{"formula": "MgSc2Se4", "sg": "I-42m", "xc": "DD-r2SCANH", "computed minimum direct energy gap [eV]": 3.789, "expt.": "MgSc2Se4 (Fd-3m): band gap 2.3 eV (powder, optical absorption)"}
{"formula": "Sb3AsS2Se4", "sg": "Cm", "xc": "BEEF-vdW", "ΔE_f [eV atom⁻¹]": -0.24}